DFT results

MgCd3S2Te2 (R3m), (11-20) face, 6.5 Å film | PBEsol | calculated VBM–CBM gap 1.7 eV
Al6As5P (P31m) | HSE06 | calculated VBM–CBM gap 2.4 eV
Ge2Si (Imma), (1 0 0) face, 7.9 Å film, hydrogen-capped | HSE06@PBE | calculated VBM–CBM gap 1.9 eV
Zn4SO3 (P-43m) | HSE06 | calculated VBM–CBM gap 1.8 eV
NaCu4SO3 (P3m1) | WC | calculated VBM–CBM gap 0.0 eV
Ga4As3P (P-43m) | HSE06@PBE | calculated VBM–CBM gap 1.2 eV [experimental value: Ga4As3P (alloy, F-43m): band gap 1.72 eV (film, photoluminescence)]
Sn2PtS3Se3 (Cm) | HSE06@PBE | calculated VBM–CBM gap 1.6 eV
Ga3Al5As8 (Cm) | PBEsol | calculated VBM–CBM gap 1.0 eV
MgZn3F8 (Immm) | PBEsol+D3(BJ) | calculated VBM–CBM gap 4.0 eV
CrF2 (P21/c), (001) surface, 4.7 Å film | r2SCAN | calculated VBM–CBM gap 0.0 eV
CuSnO2 (I4mm) | PBEsol | calculated VBM–CBM gap 0.0 eV
rocksalt GaN | PBE | calculated VBM–CBM gap 0.4 eV [experimental value: GaN (hexagonal (C6v)): band gap 3.5 eV (single crystal, direct)]
Sr3MgSe4 (Pm-3m) | rev-vdW-DF2 | calculated VBM–CBM gap 0.4 eV
CuAl7 (R-3m), (11-20) face, 4.3 Å film | PBE | calculated VBM–CBM gap 0.0 eV
SnGeSeTe (Pm), 2D sheet, 1 layer | HSE06@PBE | calculated VBM–CBM gap 0.9 eV
SrYCoO4 (I4mm), (1 0 0) face, 7.4 Å film | PBEsol | calculated VBM–CBM gap 0.0 eV
Ga4AlSb5 (R3m), (11-20) face, 4.4 Å film | PBEsol+D3 | calculated VBM–CBM gap 1.1 eV [experimental value: Al0.2Ga0.8Sb (alloy, F-43m): band gap 0.94 eV (300 K, cast ingot, p-type 8.6e17 to 2.8e18 cm-3, optical)]
BaPbSO6 (F-43m), (1 1 0) face, 8.8 Å film | r2SCAN | calculated VBM–CBM gap 0.0 eV
IrCuAl4 (I422), (1 0 0) face, 12.1 Å film | vdW-DF-cx | calculated VBM–CBM gap 0.0 eV
GaAl4As5 (I-4), (1 0 0) face, 13.5 Å film | PBE | calculated VBM–CBM gap 0.6 eV
gamma-TaNO, (1 0 0) face, 12.4 Å film | HSE06@PBE | calculated VBM–CBM gap 3.7 eV [experimental value: bulk TaNO (C2/m): optical gap 2.15 eV (roughly, at an unstated temperature)]
Bi2Te3 (R-3m) | HSE06 | calculated VBM–CBM gap 0.6 eV [experimental value: band gap 0.14 eV (rhombohedral)]
Ti2Ag (I4/mmm), (1 1 0) face, 8.1 Å film | LDA (VWN) | calculated VBM–CBM gap 0.0 eV
CaAg (P4/mmm) | PBE | calculated VBM–CBM gap 0.0 eV
vacancy-ordered double perovskite Cs2SnBr6, (1 1 1) face, 18.7 Å film | r2SCAN | calculated VBM–CBM gap 2.0 eV
HgCd2ZnO4 (P3m1), (11-20) face, 5.2 Å film | PBEsol | calculated VBM–CBM gap 1.0 eV
Mg3Zn2O5 (Immm), (0 1 0) face, 6.4 Å film | LDA | calculated VBM–CBM gap 2.3 eV
PbPTe3 (R-3) | LDA | calculated VBM–CBM gap 0.8 eV
beta-GaAlO3 (C2/m), (1 0 0) face, 5.9 Å film | HSE06@PBE | calculated VBM–CBM gap 4.7 eV [experimental value: GaAlO3 (alloy, R-3c): band gap 6.45 eV (film, XPS energy-loss onset)]
Ga2AlP2As (Cm) | r2SCAN | calculated VBM–CBM gap 1.8 eV
Ga3AlO6 (Cm) | PBEsol | calculated VBM–CBM gap 2.6 eV [experimental value: Al0.5Ga1.5O3 (alloy, monoclinic beta, C2/m): band gap 5.15 eV (film, XPS energy loss onset)]
SrCu2Sb2 (P4/nmm), (1 0 0) face, 9.1 Å film | PBEsol+D3(BJ) | calculated VBM–CBM gap 0.0 eV [experimental value: bulk SrCu2Sb2 (P4/nmm): band gap 0 eV (a metal, no gap)]